DFT results

Q: What does PET-OMat-S (machine-learned potential) give for Yb₄SeS₃ (space group Pm3̄m)?
A: The volume is 20.4 Å³/atom.

Q: What does PET-MAD-S 1.6+D3(BJ) (machine-learned potential) give for cubic SrZrO₃ (space group Pm3̄m)?
A: The volume is 14.1 Å³/atom.
Experiment gives SrZrO3 (Pnma) a volume of 13.79 Å³/atom (diffraction).